Simulation summary

Pt₂NiZn in I4/mmm, no. 139 by DFT (PBEsol) (remark: without LO-TO splitting) → maximum zone-center phonon frequency (no LO-TO splitting) 229 cm-1
Sc₃Ru₂IrAl₃ in P6̄2m, no. 189 by DFT (PBEsol) (remark: without LO-TO splitting) → maximum zone-center phonon frequency (no LO-TO splitting) 361 cm-1
SnMoO₄ in I4₁md, no. 109 by DFT (PBEsol) (remark: not the ground state; without LO-TO splitting) → maximum zone-center phonon frequency (no LO-TO splitting) 692 cm-1 [lab value: SnMoO4 (P213): highest zone-centre phonon 911 cm⁻¹ (nanostructure, Raman)]
CoAuAgSn₂ in P3m1, no. 156 by SevenNet-0 (machine-learned potential) (remark: doubtful: it relaxed to a cell whose proportions differ from the given one's by over 8%; without LO-TO splitting) → maximum zone-center phonon frequency (no LO-TO splitting) 165 cm-1